{"formula": "α-LiFeO2-type lithium indium oxide", "experimental value": "band gap 4.0 eV (tetragonal, powder, UV-vis diffuse reflectance)", "xc": "HSE06@PBE", "calculated band gap [eV]": 3.3}